DFT results

Task: estimate the r2SCAN+U result for V9O22 in P2_1.
Answer: atomic volume 12.1 A^3/atom

Task: estimate the DFT-r2SCAN result for CrRh2Ir in P4/mmm.
Answer: atomic volume 13.6 A^3/atom

Task: estimate the DFT-r2SCAN result for CsBaF3 in C2/c.
Answer: atomic volume 24.7 A^3/atom

Q: What does r2SCAN+rVV10 give for Cs3Rb2KI6 in C2/m?
A: The atomic volume is 51.4 A^3/atom.

Q: What does DFT-r2SCAN give for Y4RuZn in F-43m?
A: The atomic volume is 25.2 A^3/atom.

Q: What does DFT-r2SCAN give for LaRuPtGe2 in P4/nmm?
A: The atomic volume is 19.0 A^3/atom.

Q: What does r2SCAN+rVV10 give for Cs3SmEr2S6 in C2/m?
A: The atomic volume is 28.6 A^3/atom.

Task: estimate the DFT-r2SCAN result for Y2Pd5Cu2Zn in P4/mbm.
Answer: atomic volume 16.5 A^3/atom

Q: What does r2SCAN+U give for Pb2MnUO6 in C2/m?
A: The atomic volume is 14.7 A^3/atom.

Task: estimate the DFT-r2SCAN result for Mg2As2O7·2H2O in P2_1/c.
Answer: atomic volume 10.3 A^3/atom
In the lab, Mg2As2O7·2H2O (P21/c) shows a volume of 10.29 Å³/atom (296 K, diffraction).

Q: What does r2SCAN+U give for TlPu2F8 in C2/m?
A: The atomic volume is 15.8 A^3/atom.

Q: What does DFT-r2SCAN give for Ce2Pd3Si3 in Pmmn?
A: The atomic volume is 19.2 A^3/atom.